Computed values

Li<sub>2</sub>PdAg<sub>3</sub> (P-3m1, no. 164) was studied in r2SCAN meta-GGA, where its phonon-limited resistivity at 300 K along the best direction equals 2.51 μΩ cm, its ratio of the highest to the lowest resistivity by direction equals 5.99, its phonon-limited resistivity at 77 K by Ziman's formula in r2SCAN equals 0.60 μΩ cm, its rise of the phonon-limited resistivity with temperature at 300 K in r2SCAN equals 0.365 % per K, its Drude lifetime of the electrons at 300 K in r2SCAN equals 27.6 fs and its plasma energy in r2SCAN equals 7.14 eV.
Within r²SCAN+rVV10, ScTaO2F4 (Amm2) is found to have a highest vibration at Γ, without the longitudinal shift of 637 cm⁻¹, a strongest Raman line between 120 and 400 cm⁻¹ of 252 cm⁻¹, a scattering efficiency of the strongest Raman line between 120 and 400 cm⁻¹ of 578.6 10⁻⁹ per cm and steradian, a scattering efficiency of all the Raman lines between 120 and 400 cm⁻¹, longitudinal ones aside of 1855.6 10⁻⁹ per cm and steradian and a share of the strongest Raman line between 120 and 400 cm⁻¹ in the spectrum's area of 19 %.
Experiment gives Li3TaO4 (C2/c) a smallest direct gap of 4.85 eV (diffuse reflectance). beta-lithium orthotantalate (C2/c, no. 15) was studied in HSE06 hybrid DFT, where its calculated band gap equals 6.23 eV.
Within r²SCAN+rVV10, NaTl<sub>3</sub>Se<sub>4</sub> (Cccm, no. 66) is found to have an energy of formation of -0.52 eV per atom.